DFT results

formula  symmetry  measured  theory  mean atomic volume [Å^3/atom]
B1 InN  -  InN (P63mc): volume 15.39 Å³/atom (diffraction)  DFT-r2SCAN  13
Ni₄GeSi  #31  -  PET-MAD-S 1.6 (machine-learned potential)  11
Hf₂CaSrO₆  #123  -  DFT-PBE  14
Au₂NdGe₂  #139  -  MACE-MPA-0 (machine-learned potential)  21